{"compound": "LiGdSn", "space_group": "P63mc", "method": "PBE+U", "volume [Å^3/atom]": 23.9}
{"compound": "ScB4N5", "space_group": "I-4, #82", "method": "SevenNet-l3i5 (machine-learned potential)", "remark": "without LO-TO splitting", "highest-frequency Γ mode without LO–TO splitting [cm^-1]": 947}
{"compound": "C14H6Br2O2", "space_group": "P-1, #2", "system": "P = 6 GPa", "method": "HSE06+D3(BJ)", "calculated minimum direct energy gap [eV]": 1.806}
{"compound": "C17H15AsO4", "space_group": "P1, #1", "method": "rVV10", "remark": "doubtful: the cell isn't fully relaxed", "calculated E_gap [eV]": 2.82}
{"compound": "CrMoP2", "space_group": "P-6m2", "system": "P-6m2 order with 19% unlike pairs", "method": "OFR2", "remark": "doubtful: it includes the strain energy of another functional's geometry", "energy measured from that of the P-6m2 ordering with an unlike-pair fraction of 12% [meV/atom]": -0.783}
{"compound": "ZrSc4N5", "space_group": "I4/m, #87", "system": "-0.5% (100) biaxial strain", "method": "DFT-r2SCAN", "volume [Å^3/atom]": 11.4}
{"compound": "CaGe2P2", "space_group": "R-3m, #166", "system": "+1.6% (0001) biaxial strain", "method": "DFT-PBEsol", "DOS within ~0.2 eV of E_F [states/eV per atom]": 0.080, "E_strain [meV/atom]": 4.534, "half-trace of the in-plane stress tensor (compression negative) [GPa]": 2.312}
{"compound": "BaMgCu2P2", "space_group": "P-3m1", "system": "+1.5% biaxial strain in the (10-10) plane", "method": "DFT-PBEsol", "DOS within ~0.2 eV of E_F [states/eV per atom]": 0.119, "E_strain [meV/atom]": 3.332, "half-trace of the in-plane stress tensor (compression negative) [GPa]": 1.963}
{"compound": "InCuSi2O6", "space_group": "R3, #146", "method": "sX-LDA", "calculated E_gap [eV]": 2.81}
{"compound": "Pb3Al2La2Ge", "space_group": "P3m1, #156", "system": "-1.6% [11-20] uniaxial strain", "method": "WC", "DOS within ~0.2 eV of E_F [states/eV per atom]": 0.533}
{"compound": "Ni12WMg3", "space_group": "P4/mmm, #123", "method": "EAM (force field)", "remark": "doubtful: it relaxed to a cell whose proportions differ from the given one's by over 8%", "volume [Å^3/atom]": 14.0}
{"compound": "SnPtSr", "space_group": "P2_13, #198", "method": "DFT-r2SCAN", "ΔH_f [eV/atom]": -0.91}
{"compound": "MgZn5S6", "space_group": "C222", "method": "PBEsol+D3", "remark": "doubtful: it includes the strain energy of another functional's geometry", "ΔH_f [eV/atom]": -0.98}
{"compound": "Ga4BN4Sb", "space_group": "R3m, #160", "method": "MACE-MPA-0 (machine-learned potential)", "elastic stiffness coefficient c44 [GPa]": 11.04, "Poisson's ratio (Voigt–Reuss–Hill average)": 0.358, "speed of sound (longitudinal, polycrystalline) [km/s]": 4.346, "shear sound speed (polycrystalline) [km/s]": 2.041, "Debye characteristic temperature from elastic data [K]": 288.1}
{"compound": "Fe3Zn2Ge", "space_group": "R-3m, #166", "system": "120° spin structure", "method": "DFT-PBEsol", "magnetization M [μ_B/atom]": 0.00}
{"compound": "BaBiSeS", "space_group": "R3m", "system": "on the lattice of CaBiSeS", "method": "DFT-HSE06", "calculated E_gap [eV]": 0.00}
{"compound": "Al2GaSe3", "space_group": "C2/m, #12", "method": "HSE06+D3", "average distance from the Se site to its 3 nearest neighbors [angstrom]": 2.456}
{"compound": "Cu2YMnSe4", "space_group": "I-42m", "method": "DFT-HSE06", "calculated E_gap [eV]": 0.00}
{"compound": "TlAg2RbSe2", "space_group": "C2/m, #12", "method": "DFT (LDA)", "remark": "doubtful: it includes the strain energy of another functional's geometry", "energy measured from that of the P-3m1 ordering with an unlike-pair fraction of 25% [meV/atom]": 13.07}
{"compound": "AgCuSc2O4", "space_group": "C2/m, #12", "system": "P = 1.5 GPa", "method": "DFT-PBEsol", "hole effective mass (harmonic mean over directions) [m₀]": 1.265}
{"compound": "K2Ti4O9", "space_group": "C2/m", "system": "+2.4% uniaxial strain along [010], other dimensions held", "experiment": "unstrained K2Ti4O9 (C2/m): band gap = 3.54 eV (optical absorption edge)", "method": "DFT-PBEsol", "calculated minimum direct energy gap [eV]": 3.160}
{"compound": "In3MgCo4", "space_group": "P4/mmm, #123", "method": "DFT-r2SCAN", "volume [Å^3/atom]": 14.4}
{"compound": "AlPd6Sb", "space_group": "Amm2, #38", "method": "PET-OMat-S (machine-learned potential)", "volume [Å^3/atom]": 15.7}
{"compound": "AlCd2AgS4", "space_group": "Aem2, #39", "method": "DFT-PBEsol", "ΔH_f [eV/atom]": -0.66}
{"compound": "NbHf2Se3Te3", "space_group": "P3m1, #156", "system": "+2% (0001) biaxial strain", "method": "rev-vdW-DF2", "DOS within ~0.2 eV of E_F [states/eV per atom]": 0.467, "half-trace of the in-plane stress tensor (compression negative) [GPa]": 2.237}
{"compound": "VIr2", "space_group": "Cmcm", "method": "DFT-r2SCAN", "DOS within ~0.2 eV of E_F [states/eV per atom]": 0.903}
{"compound": "NiTaSi2", "space_group": "Cmcm, #63", "system": "using the ZrNiSi2 cell parameters", "method": "DFT-r2SCAN", "calculated E_gap [eV]": 0.00}
{"compound": "Al2Rh3Ir3", "space_group": "Pmmm, #47", "method": "MACE-MPA-0 (machine-learned potential)", "remark": "without LO-TO splitting", "highest-frequency Γ mode without LO–TO splitting [cm^-1]": 239}
{"compound": "C4H5N3O2", "space_group": "P1, #1", "system": "+3% [100] uniaxial strain", "method": "r²SCAN+D3(BJ)", "calculated E_gap [eV]": 2.39}
{"compound": "C8H12", "space_group": "C2/c", "system": "at 2 GPa", "method": "HISS", "calculated minimum direct energy gap [eV]": 7.950, "hole effective mass (harmonic mean over directions) [m₀]": 4.057}
{"compound": "BiTi2Hf2Sb", "space_group": "I4mm, #107", "method": "DFT-r2SCAN", "ΔH_f [eV/atom]": -0.39}
{"compound": "HgZn2Se3", "space_group": "P1, #1", "method": "DFT-r2SCAN", "CBM effective mass [m₀]": 0.16}